Computed values

When ordered In0.25Sc0.75N [P4/mmm, #123] is calculated with GGA-PBE, the G_VRH is 129.3 GPa, the VRH Young's modulus is 315.3 GPa, the elastic tensor component C11 is 384.1 GPa, the elastic tensor component C12 is 72.48 GPa and the elastic tensor component C13 is 114.0 GPa.
When Al8As7Bi [Pmm2, #25] is calculated with PET-OMat-S (machine-learned potential), the G_VRH is 37.13 GPa, the VRH Young's modulus is 92.92 GPa, the νH is 0.251, the longitudinal sound velocity vl (polycrystalline) is 5.286 km s⁻¹, the transverse elastic wave velocity in the polycrystal is 3.046 km s⁻¹ and the θD from the mean sound velocity is 346.1 K.
When CoPtAgAl [P4mm, #99] is calculated with SevenNet-l3i5 (machine-learned potential), the G_VRH is 38.07 GPa, the VRH Young's modulus is 107.3 GPa, the elastic tensor component C11 is 237.2 GPa, the elastic tensor component C12 is 153.2 GPa, the elastic tensor component C13 is 194.6 GPa and the elastic tensor component C33 is 222.4 GPa.
When KNaGeF6 [F-43m, #216] is calculated with GGA-PBE, the G_VRH is 16.71 GPa, the VRH Young's modulus is 42.84 GPa, the elastic tensor component C11 is 61.74 GPa, the elastic tensor component C12 is 18.19 GPa and the elastic tensor component C44 is 13.98 GPa.
When CuAu-ordered In0.5Ga0.5Sb [P-4m2, #115] is calculated with LDA, the G_VRH is 25.67 GPa, the VRH Young's modulus is 65.77 GPa, the elastic tensor component C11 is 87.64 GPa, the elastic tensor component C12 is 23.37 GPa, the elastic tensor component C13 is 38.32 GPa and the elastic tensor component C33 is 75.16 GPa.
We ran GGA-PBEsol on wurtzite mercury telluride (input structure: wurtzite (B4)) and found that its G_VRH is 13.60 GPa, its VRH Young's modulus is 36.79 GPa, its elastic tensor component C11 is 60.87 GPa, its elastic tensor component C12 is 35.64 GPa, its elastic tensor component C13 is 27.00 GPa and its elastic tensor component C33 is 72.60 GPa. Measurements on HgTe (F-43m) find a shear modulus of 14.7 GPa and a Young's modulus of 39.4 GPa (290 K, Hill average from single-crystal stiffnesses).
When Hg3SSeTe [P3m1] is calculated with SevenNet-0 (machine-learned potential), the G_VRH is 8.51 GPa, the VRH Young's modulus is 23.79 GPa, the elastic tensor component C11 is 50.84 GPa, the elastic tensor component C12 is 31.64 GPa, the elastic tensor component C13 is 31.31 GPa and the elastic tensor component C33 is 62.30 GPa.
When ordered In0.375Al0.625P [Cm, #8] is calculated with GFN1-xTB (tight binding), the G_VRH is 30.96 GPa and the VRH Young's modulus is 80.74 GPa.
We ran PET-OMat-S+D3(BJ) (machine-learned potential) on Ti2Ni2GaP [R3m] and found that its G_VRH is 82.48 GPa, its VRH Young's modulus is 210.4 GPa, its elastic tensor component C11 is 264.9 GPa, its elastic tensor component C12 is 101.5 GPa, its elastic tensor component C13 is 97.40 GPa and its elastic tensor component C33 is 282.5 GPa.
When monoclinic indium monoselenide is calculated with PBE+D3 (remark: doubtful: it relaxed to a cell whose proportions differ from the given one's by over 8%), the G_VRH is 17.04 GPa, the VRH Young's modulus is 42.71 GPa and the νH is 0.253.
We ran PET-OMat-S (machine-learned potential) on RuCo2PdSi8 [R3m, #160] and found that its G_VRH is 42.86 GPa, its VRH Young's modulus is 116.8 GPa, its elastic tensor component C11 is 193.3 GPa, its elastic tensor component C12 is 105.3 GPa, its elastic tensor component C13 is 121.8 GPa and its elastic tensor component C33 is 189.6 GPa.
When yttrium indium oxide (YInO3) [R32, #155] is calculated with SevenNet-0 (machine-learned potential), the G_VRH is 55.01 GPa, the VRH Young's modulus is 146.3 GPa, the elastic tensor component C11 is 236.8 GPa, the elastic tensor component C12 is 125.8 GPa, the elastic tensor component C13 is 100.7 GPa and the elastic tensor component C33 is 181.6 GPa.
When MoSi3C4 [P3m1, #156] is calculated with MACE-MPA-0 (machine-learned potential), the G_VRH is 102.8 GPa, the VRH Young's modulus is 260.5 GPa, the elastic tensor component C11 is 343.7 GPa, the elastic tensor component C12 is 98.80 GPa, the elastic tensor component C13 is 105.1 GPa and the elastic tensor component C33 is 378.9 GPa.
When zinc silicon nitride (ZnSiN2) [R3m, #160] is calculated with PET-MAD-S 1.6 (machine-learned potential), the G_VRH is 98.49 GPa, the VRH Young's modulus is 251.1 GPa, the elastic tensor component C11 is 347.4 GPa, the elastic tensor component C12 is 112.6 GPa, the elastic tensor component C13 is 95.89 GPa and the elastic tensor component C33 is 370.7 GPa.
We ran rigid-ion Morse (force field) on zirconium germanate (ZrGeO4) [P4/nbm, #125] and found that its G_VRH is 94.48 GPa, its VRH Young's modulus is 253.0 GPa, its νH is 0.339, its longitudinal sound velocity vl (polycrystalline) is 7.990 km s⁻¹, its transverse elastic wave velocity in the polycrystal is 3.944 km s⁻¹ and its θD from the mean sound velocity is 604.2 K.
We ran GFN1-xTB (tight binding) on γ-CuI [F-43m] and found that its G_VRH is 16.97 GPa, its VRH Young's modulus is 46.03 GPa, its elastic tensor component C11 is 66.54 GPa, its elastic tensor component C12 is 46.50 GPa and its elastic tensor component C44 is 24.17 GPa. When it is measured, the C11 is 45.1 GPa (sphalerite), the C12 is 30.7 GPa (sphalerite) and the C44 is 18.2 GPa (sphalerite).
We ran SevenNet-0 (machine-learned potential) on Cd3ZnTe4 [P-43m] and found that its G_VRH is 10.58 GPa, its VRH Young's modulus is 28.86 GPa, its elastic tensor component C11 is 44.12 GPa, its elastic tensor component C12 is 30.86 GPa, its elastic tensor component C44 is 14.48 GPa and its νH is 0.364.
We ran GGA-PBEsol on CdHgTe2 [P3m1] and found that its G_VRH is 13.39 GPa, its VRH Young's modulus is 36.26 GPa, its elastic tensor component C11 is 60.38 GPa, its elastic tensor component C12 is 35.29 GPa, its elastic tensor component C13 is 27.56 GPa and its elastic tensor component C33 is 70.92 GPa.
When MgAl4 [R-3m, #166] is calculated with PET-OMat-S (machine-learned potential), the G_VRH is 26.45 GPa, the VRH Young's modulus is 69.78 GPa, the elastic tensor component C11 is 92.84 GPa, the elastic tensor component C12 is 46.41 GPa, the elastic tensor component C13 is 49.51 GPa and the elastic tensor component C33 is 104.5 GPa.
When Nb4TiC2N3 [P-6m2] is calculated with MACE-MPA-0 (machine-learned potential), the G_VRH is 113.3 GPa, the VRH Young's modulus is 306.1 GPa, the elastic tensor component C11 is 546.3 GPa, the elastic tensor component C12 is 259.1 GPa, the elastic tensor component C13 is 207.2 GPa and the elastic tensor component C33 is 629.6 GPa.
We ran PBE+D3(BJ) on zinc oxide (ZnO) [P42/mnm, #136] and found that its G_VRH is 31.94 GPa, its VRH Young's modulus is 88.35 GPa, its energy relative to zinc blende is 26.99 meV/atom, its νH is 0.383 and its longitudinal sound velocity vl (polycrystalline) is 5.608 km s⁻¹. As measured, ZnO (P63mc) has a shear modulus of 47 GPa, a Young's modulus of 123 GPa and a longitudinal speed of sound of 6.35 km/s. As measured, ZnO (wurtzite, P63mc) has a Poisson's ratio of 0.35 (Voigt average from measured single-crystal stiffnesses).
When SbScSe2Te [R3m] is calculated with SevenNet-l3i5+D3(BJ) (machine-learned potential), the G_VRH is 15.37 GPa, the VRH Young's modulus is 40.63 GPa, the elastic tensor component C11 is 64.01 GPa, the elastic tensor component C12 is 26.39 GPa, the elastic tensor component C13 is 28.61 GPa and the elastic tensor component C33 is 49.57 GPa.
When ThSn3 [Pm-3m, #221] (keeping the ThRh3 lattice) is calculated with r²SCAN, the G_VRH is 164.1 GPa, the VRH Young's modulus is 432.0 GPa, the elastic tensor component C11 is 529.3 GPa, the elastic tensor component C12 is 324.5 GPa, the elastic tensor component C44 is 225.0 GPa and the νH is 0.317.
We ran GGA-PBEsol on InAl2P3 [I-4m2, #119] (keeping the InAl2As3 lattice) and found that its G_VRH is 38.41 GPa, its VRH Young's modulus is 90.73 GPa, its elastic tensor component C11 is 104.7 GPa, its elastic tensor component C12 is 9.74 GPa and its elastic tensor component C13 is 28.71 GPa.